DFT-LDA gives elemental selenium (C2/m) a mean magnitude of the group velocity on the Fermi surface of 5.979 10⁵ m/s.
r2SCAN meta-GGA predicts that NiFe$_{2}$Co (Pmm2) (using the CoPd$_{2}$Ni cell parameters) (remark: doubtful) has a mean magnitude of the group velocity on the Fermi surface of 2.627 10⁵ m/s.
r2SCAN meta-GGA gives IrTi (Pm-3m) (remark: doubtful) a mean magnitude of the group velocity on the Fermi surface of 2.907 10⁵ m/s.
DFT (PBE) gives cadmium(II) selenide (Fm$\bar{3}$m) a mean magnitude of the group velocity on the Fermi surface of 4.190 10⁵ m/s, a Hill shear modulus of 27.52 GPa, an E$_{Hill}$ of 71.82 GPa and a structural energy difference relative to the P3221 form of 42.68 meV atom⁻¹. Experiment gives CdSe (P63mc) a shear modulus of 15 GPa (polycrystal, 298 K) and a Young's modulus of 50 GPa.
DFT (PBE) gives Ni3Pd (Cmmm) (at 8 GPa) a mean magnitude of the group velocity on the Fermi surface of 2.921 10⁵ m/s, a degree of spin polarisation around E$_{F}$ of -63.97 % and a largest atomic spin magnetic moment of 0.665 μB.
DFT-LDA gives AuPdAl$_{2}$ (Fm$\bar{3}$m) (using the Li$_{2}$PdAu cell parameters) (remark: doubtful) a mean magnitude of the group velocity on the Fermi surface of 12.88 10⁵ m/s and a ν (Hill average) of 0.393.
r2SCAN+rVV10 gives NbMo (P4/mmm) (using the MoNi cell parameters) a mean magnitude of the group velocity on the Fermi surface of 5.134 10⁵ m/s.
DFT-LDA predicts that full-Heusler SnCo$_{2}$Ti has a mean magnitude of the group velocity on the Fermi surface of 1.924 10⁵ m/s and a largest atomic spin magnetic moment of 0.763 μB. In the lab, SnCo2Ti (Fm-3m) shows an ordered moment of 1.03 μB (for Co, Moment per Co).
LAK predicts that bcc aluminium (remark: doubtful) has a mean magnitude of the group velocity on the Fermi surface of 16.47 10⁵ m/s.
SCAN gives NbN (Fm-3m) a mean magnitude of the group velocity on the Fermi surface of 9.141 10⁵ m/s.
r2SCAN meta-GGA predicts that Pb3Sb (Pmmm) (remark: doubtful) has a mean magnitude of the group velocity on the Fermi surface of 7.464 10⁵ m/s.
DFT (PBEsol) predicts that GaAgOS (P3m1) (external pressure of 7.5 GPa) (remark: doubtful) has a mean magnitude of the group velocity on the Fermi surface of 3.026 10⁵ m/s.
DFT-LDA gives CdAg (Pm$\bar{3}$m) (remark: doubtful) a mean magnitude of the group velocity on the Fermi surface of 14.77 10⁵ m/s.
DFT (PBE) gives MnHgPI (P3m1) a mean magnitude of the group velocity on the Fermi surface of 2.312 10⁵ m/s and a largest atomic spin magnetic moment of 3.132 μB.
rev-vdW-DF2 predicts that ordered Sn$_{0.5}$Ge$_{0.5}$ (R$\bar{3}$m) (remark: doubtful) has a mean magnitude of the group velocity on the Fermi surface of 7.032 10⁵ m/s.
revTPSS gives CaAg (Cmcm) (remark: doubtful) a mean magnitude of the group velocity on the Fermi surface of 5.416 10⁵ m/s.
DFT (PBE) predicts that InAg (P3m1) has a mean magnitude of the group velocity on the Fermi surface of 9.295 10⁵ m/s.
r2SCAN meta-GGA predicts that alpha-Zr (P63/mmc) (+3% biaxial strain in the (10-10) plane, other dimensions held) (remark: doubtful) has a mean magnitude of the group velocity on the Fermi surface of 3.296 10⁵ m/s.
DFT (PBEsol) predicts that CuIn (R-3m) (remark: doubtful) has a mean magnitude of the group velocity on the Fermi surface of 10.54 10⁵ m/s.
DFT (PBEsol) predicts that SnInAg (Amm2) has a mean magnitude of the group velocity on the Fermi surface of 11.09 10⁵ m/s.
DFT (PBE) gives rhombohedral elemental antimony (-2.4% equibiaxial strain in (0001)) a mean magnitude of the group velocity on the Fermi surface of 6.898 10⁵ m/s.
DFT (PBEsol) predicts that HfSiGe2 (R3m) has a mean magnitude of the group velocity on the Fermi surface of 2.160 10⁵ m/s.
DFT (PBE) gives L10 NiCu (P4/mmm) (+1.5% biaxial strain in the (100) plane) a mean magnitude of the group velocity on the Fermi surface of 2.716 10⁵ m/s and a strain energy E$_{s}$ of 3.822 meV atom⁻¹.
r2SCAN meta-GGA gives L12 Ni3Fe (Pm-3m) (remark: doubtful) a mean magnitude of the group velocity on the Fermi surface of 3.956 10⁵ m/s.